When orthorhombic Si2CN4 (Aea2) (+1% strain applied along the [010] axis) is calculated with PBEsol, the cell volume per atom is 13.4 Å³ per atom. We ran optB86b-vdW on hexagonal Al3Fe2RhTa3 (P-62m) (remark: doubtful: the average over energy may be far from the value at the Fermi level itself, and can even change the other way) and found that its average DOS within approximately ±0.2 eV of the Fermi level is 0.640 states/eV per atom. When rhombohedral SnZnO3 (R32) is calculated with r²SCAN+rVV10, the theoretical lowest direct band-gap energy E_dir is 1.982 eV. Experimentally, SnZnO3 (R-3) has a band gap of 3.7 eV (powder, optical absorption). When Na2MnSnS4 (I-4) (on the lattice of Na2MnSnSe4) is calculated with PBEsol, the mean nearest-neighbour distance is 2.569 Å and the ⟨d_NN⟩ (S site, 4-fold coordination) is 2.727 Å. We ran SCAN+rVV10 on monoclinic Pb6SSeTe4 (Cm) and found that its electron effective mass m* is 0.15 m_e. When monoclinic TaZr2HfSe8 (P2/m) (+0.8% strain applied along the [100] axis) is calculated with rev-vdW-DF2, the average DOS within approximately ±0.4 eV of the Fermi level is 0.315 states/eV per atom, the total energy per atom referenced to zero strain is 0.506 meV/atom and the uniaxial normal stress (compression negative) is 0.880 GPa. When trigonal Ga8Mn3Hf (P3m1) (pressure: 6 GPa) is calculated with rSCAN, the average DOS within approximately ±0.4 eV of the Fermi level is 0.381 states/eV per atom, the spin polarization near E_F is -7.07 % and the largest local spin magnetic moment μ_spin is 3.817 Bohr magnetons. We ran HSE06 on monoclinic VYOSe2 (C2/m) (in the ferromagnetic phase) and found that its largest local spin magnetic moment μ_spin is 1.906 Bohr magnetons. When cubic CaSiO3 perovskite (Pm-3m) (-3% uniaxial strain along [001]) is calculated with PBEsol+D3, the theoretical lowest direct band-gap energy E_dir is 5.088 eV. We ran PBEsol on hcp Ru (P63/mmc) and found that its cell volume per atom is 13.3 Å³ per atom. When Ru (P63/mmc) is measured, the volume is 13.55 Å³/atom (diffraction). When orthorhombic CCl3F (Pnma) is calculated with PBEsol+D3(BJ) (remark: doubtful), the direction-averaged hole mass m_h (harmonic mean) is 3.572 m_e. We ran r2SCAN on Pt5Co2Sn (I4/mmm) and found that its polycrystalline shear wave velocity is 1.907 km/s and its Debye temperature from elastic constants is 260.0 K. We ran PBEsol on tetragonal CuCs5O2Te (P4/mmm) and found that its bulk elastic modulus is 20 GPa. We ran PBEsol on trigonal Ga2B4As3Sb3 (P3m1) and found that its formation enthalpy is 0.16 eV/atom. When tetragonal Ni2GeSi (P4/nmm) (under biaxial strain of +1.5% in the (001) plane) is calculated with LDA, the theoretical electronic band gap is 0.00 eV. We ran PBEsol on stillwellite-type PbBPO5 (under biaxial strain of +1.2% in the (10-10) plane) and found that its median optical transition energy E_med is 8.832 eV, its total energy per atom referenced to zero strain is 1.876 meV/atom and its average in-plane normal stress (+ tensile, − compressive) is 2.326 GPa. We ran r²SCAN+rVV10 on trigonal TiK2N2 (P-3m1) (under biaxial strain of -1.2% in the (0001) plane) and found that its theoretical electronic band gap is 0.00 eV. When CdI2-type SiS2 (P-3m1) is calculated with rev-vdW-DF2, the cell volume per atom is 18.2 Å³ per atom. In the lab, SiS2 (I-42d) shows a volume of 21.34 Å³/atom (diffraction). We ran OFR2 on trigonal CrCsS2O8 (P-3) (remark: doubtful) and found that its direction-averaged hole mass m_h (harmonic mean) is 8.037 m_e. We ran PBEsol on orthorhombic Gd3Si7 (Cmmm) (remark: without LO-TO splitting) and found that its highest phonon wavenumber at q = 0 (without LO–TO splitting) is 430 cm⁻¹. When monoclinic Co2Se3 (P21/m) (+0.5% strain applied along the [001] axis) is calculated with r2SCAN, the a-axis lattice constant is 6.129 Å, the cell parameter along the b axis is 3.491 Å, the c-axis length is 8.323 Å, the calculated density is 6.796 g/cc, the mean nearest-neighbour distance is 2.348 Å and the shortest Co–neighbor distance in the first coordination shell is 2.325 Å. When rhombohedral W2ZnY2Pb2O12 (R-3) is calculated with MACE-MPA-0+D3(BJ) (machine-learned potential), the G_H is 51.10 GPa, the Hill Young's modulus E_H is 135.1 GPa, the elastic stiffness c11 is 225.8 GPa, the elastic stiffness c12 is 131.4 GPa, the elastic stiffness c13 is 77.05 GPa and the elastic stiffness c33 is 156.1 GPa. When trigonal NiCo2Mo3Si3 (P3m1) (-2% strain applied along the [1-100] axis) is calculated with HISS, the theoretical electronic band gap is 0.00 eV. When Mn3Co4Al (Cmmm) (Cmmm order with 33% unlike pairs) is calculated with r2SCAN, the theoretical electronic band gap is 0.00 eV. When orthorhombic Ag2Tl2SeS (Ima2) is calculated with r2SCAN, the cell volume per atom is 24.9 Å³ per atom. When rhombohedral Al2Y2Sc3N7 (R3m) is calculated with PBEsol, the cell volume per atom is 11.2 Å³ per atom. When Ti2MoSi2 (P4/mbm) is calculated with PBEsol+SOC, the theoretical electronic band gap is 0.00 eV. When tetragonal ZrHf2SiO8 (P-42m) (in the Hf2ZrTiO8 lattice) is calculated with LDA, the electron effective mass m* is 2.27 m_e. When monoclinic Zr2AuAg3K4S8 (C2) (-0.8% strain applied along the [001] axis) is calculated with PBEsol (remark: doubtful), the direction-averaged hole mass m_h (harmonic mean) is 0.780 m_e. We ran GFN1-xTB (tight binding) on monoclinic Ge6Si5C3 (Cm) and found that its average DOS within approximately ±0.4 eV of the Fermi level is 0.084 states/eV per atom. When monoclinic Pb3Se4 (C2/m) (in the Sn3Se4 lattice) is calculated with r²SCAN+D3(BJ), the average DOS within approximately ±0.2 eV of the Fermi level is 0.439 states/eV per atom. When C2Cl6Zn (P21/c) (at 2 GPa) is calculated with HSE06+D3, the electron effective mass m* is 1.23 m_e.